Formula; Symmetry; Case; Theory; Remark; Calculated bandgap [eV]; expt.
CoPdB2; Amm2; -; PBEsol+SOC; -; 0.00; -
Nd2CuO4-type La2PdO4; -; lattice fixed to that of La2CuO4; LDA; -; 0.00; -
LaAuTe2; Pnnm; -; Hartree-Fock; -; 6.99; -
Cd3ZnSe3Te; Cm; uniaxial [100] strain of -1.5%; HSE; -; 1.38; -
SrCdO2; P4/mmm; lattice fixed to that of SrCaO2; MN12-SX; -; 1.34; -
Cs2Y2MgCdSe6; Amm2; -; HSE; -; 3.32; -
BaGa2O4 (barium gallate); P21; -; r²SCAN; -; 3.87; -
wurtzite ZnTe; P63mc; +4.5% uniaxial strain along [0001]; HSE; -; 1.91; ZnTe (P63mc): band gap 2.3 eV (nanostructure, micro-photoluminescence of single nanowires at room temperature)
Na2HfCl4Br2; I4/m; -; r²SCAN; -; 4.08; -
ZnSnP2 (zinc tin phosphide); P-4m2; +1.6% (001) biaxial strain, out-of-plane dimension fixed; CAM-B3LYP; -; 3.58; unstrained ZnSnP2 (I-42d): band gap 1.66 eV (298 K, direct)
chalcopyrite ZnSiAs2; I-42d; at 0.5 GPa; DD-RSH-CAM; -; 1.77; ZnSiAs2 (chalcopyrite, I-42d) at ambient pressure: band gap 1.74 eV (300 K)
SiC (silicon carbide); P3m1; -1.5% isotropic strain within the (11-20) plane; HSE; -; 2.46; unstrained SiC (6H, P63mc): band gap 3.0 eV (298 K)
TaV2Ge6; C222; -; HSE; -; 0.00; -
CuAlSTe; Cc; -; HISS; -; 2.89; -
NiAs-type MgTe; P63/mmc; +3% biaxial strain in the (11-20) plane; r²SCAN; -; 1.25; unstrained MgTe (F-43m): band gap 3.5 eV (quoted in the Experimental column of Table 1)
LuNbSe4; C2/c; -; rev-vdW-DF2; -; 0.00; -
Ba2YZrO6; C2/m; +2.4% (001) biaxial strain, out-of-plane dimension fixed; HSE; -; 0.00; -
Y3NO3; R-3m; -; HSE; -; 3.35; -
Li6BiSb; P4/mmm; -; r²SCAN; -; 0.82; -
Ca2LaRuO6; P-1; -; MS-B86bl; not the ground state; 0.69; -
Zn2STe; C2; -; HSE; -; 1.91; ZnS0.5Te0.5 (alloy): band gap 2.36 eV
L21 HfNi2Al; -; -; HSE; -; 0.00; band gap 0 eV (Heusler, a metal, no gap)
CaMgTe2; R-3m; -2.4% biaxial strain in the (0001) plane; ωB97X; -; 6.53; -
Ga3PAsSb; C2221; -; HSE; -; 1.33; -